With PBE, we obtain for AuCr<sub>2</sub>GaO<sub>4</sub> [C2/m, #12] (remark: not the ground state) a formation energy of -1.39 eV per atom.
With PBEsol, we obtain for V<sub>4</sub>C [Pm-3m, #221] a formation energy of -0.13 eV per atom.
Experiment gives Nb2O5 (phase not stated) a formation enthalpy of -455.2 kcal/mol (298 K, combustion calorimetry). Calculations on diniobium pentoxide [I4/mmm, #139] with PBE (remark: doubtful: it includes the strain energy of another functional's geometry) yield a formation energy of -2.53 eV per atom.
Calculations on SiGe9 [Imm2] with RPBE yield a formation energy of 0.01 eV per atom.
Calculations on Sn2ZnSeTe2 [P-3m1] with PET-OMAD-S (machine-learned potential) yield a formation energy of -0.30 eV per atom.
Calculations on Hg2SeTe [P3m1] with r2SCAN yield a formation energy of -0.20 eV per atom.
When ScN (Fm-3m) is measured, the formation enthalpy is -285 kJ/mol (298 K). Calculations on scandium(III) nitride [P-6m2, #187] with PBEsol yield a formation energy of -1.55 eV per atom.
With PBE, we obtain for ZrNbN2 [P3m1] a formation energy of -1.38 eV per atom.
With rev-vdW-DF2, we obtain for GeBiSbSe<sub>4</sub> [I-4m2, #119] a formation energy of -0.18 eV per atom.
With PBE, we obtain for Mg<sub>8</sub>Se<sub>2</sub>Te<sub>3</sub>S<sub>3</sub> [Pm, #6] a formation energy of -1.14 eV per atom.
Calculations on WGeSi [I4mm, #107] with SCAN (remark: doubtful: it includes the strain energy of another functional's geometry) yield a formation energy of -0.07 eV per atom.
Calculations on ZrSiC2 [P3m1] with PBE yield a formation energy of -0.06 eV per atom.
Calculations on MoO8TiV2 [Cmmm, No. 65] with PBE yield a formation energy of -2.40 eV per atom.
With PBEsol, we obtain for In<sub>3</sub>CuSn [Cm, #8] a formation energy of 0.06 eV per atom.
In the lab, ZnS (F-43m) shows a formation enthalpy of -206.1 kJ/mol, or -1.068 eV/atom. Calculations on 4H-zinc monosulfide with RPBE (remark: doubtful: it includes the strain energy of another functional's geometry) yield a formation energy of -0.75 eV per atom.
With PET-MAD-S 1.6 (machine-learned potential), we obtain for Au<sub>3</sub>InGe<sub>4</sub> [P-3m1, #164] a formation energy of 0.14 eV per atom.
With PBEsol, we obtain for ordered Sn<sub>2.25</sub>Si<sub>0.75</sub>O<sub>4</sub> [C222, #21] a formation energy of -1.78 eV per atom.
With PBE, we obtain for a freestanding sheet of Au<sub>3</sub>Ga<sub>3</sub>S<sub>2</sub>Se<sub>4</sub> (remark: doubtful: it includes the strain energy of another functional's geometry) a formation energy of -0.13 eV per atom.
With PBEsol, we obtain for ordered Ta<sub>3</sub>Sn<sub>0.5</sub>Ge<sub>0.5</sub> [Pm-3, #200] a formation energy of -0.12 eV per atom.
With PBE, we obtain for Ti<sub>4</sub>Sn<sub>2</sub>CN [P-3m1, #164] (remark: doubtful: it includes the strain energy of another functional's geometry) a formation energy of -0.91 eV per atom.
Calculations on Hf<sub>3</sub>NbO<sub>8</sub> [Amm2, #38] with PBEsol yield a formation energy of -3.33 eV per atom.
With PBEsol, we obtain for a freestanding sheet of SrBiS<sub>2</sub>F a formation energy of -1.79 eV per atom.
In the lab, AlPO4 (P3221) shows a formation enthalpy of -1734 kJ/mol (298.15 K, HF solution calorimetry of Juza et al.). With SevenNet-0 (machine-learned potential), we obtain for aluminium orthophosphate [I-4, #82] a formation energy of -2.71 eV per atom.
Calculations on Bi<sub>2</sub>PCl [P3m1, #156] with r2SCAN+rVV10 (remark: doubtful: it includes the strain energy of another functional's geometry) yield a formation energy of -0.19 eV per atom.